InBAsSb (space group R3m); DFT-r2SCAN; unit-cell parameter a 3.997 Å; cell parameter along the c axis 20.16 Å; mass density 5.754 g/cc; mean nearest-neighbour (NN) spacing 2.280 Å
V₄S₇Se (space group R3m); DFT-PBEsol; DOS near EF (about ±0.4 eV) 0.653 states/eV per atom; spin polarization around the Fermi energy 18.88 %; largest on-site spin moment 0.964 μB
tantalum phosphide (TaP) (space group I4₁md); DFT-PBEsol; heat of formation -1.02 eV/atom
Na4IrO4 (space group I4/m), at 10 GPa; DFT-PBE; lowest optical phonon frequency at Γ (imaginary shown as negative) 163.3 cm⁻¹
WMoS₂Se₂ (space group Pm), ε_[100] = +3%, uniaxial; PBE+D3(BJ); lowest optical phonon frequency at Γ (imaginary shown as negative) 117.2 cm⁻¹; orientationally averaged electronic relative permittivity εr,∞ 13.56; long-wavelength index of refraction (isotropic average) 3.682
AsSbSeTe₂, two-dimensional crystal; TPSS; computed direct gap Eg,dir 0.760 eV
AgAuCuBi (space group P3m1); DFT-PBEsol (remark: doubtful); ⟨vF⟩ 8.788 10⁵ m/s
WRh₃ (space group P6₃/mmc), (0001) plane strained biaxially by +2%; DFT-PBE; volume 14.7 Å³/atom [experiment: unstrained WRh3 (P63/mmc): volume 14.00 Å³/atom (diffraction)]
MnFeSeTe (space group Pmm2); DFT-PBEsol; magnetic moment per atom 0.92 μB/atom
HgGaSSe (space group R3m); DFT (LDA); DOS near EF (about ±0.2 eV) 0.515 states/eV per atom
L10 PdFe (space group P4/mmm), spins alternating (001) planes; DFT-PBE; magnetic moment per atom 0.00 μB/atom [experiment: PdFe (disordered fcc, Fm-3m): saturation moment per atom 1.5 μB (298 K, atomically disordered)]
In5Sb4Bi (space group R3m), +0.8% biaxial strain in the (0001) plane; PET-OMat-S+D3(BJ) (machine-learned potential); volume 36.1 Å³/atom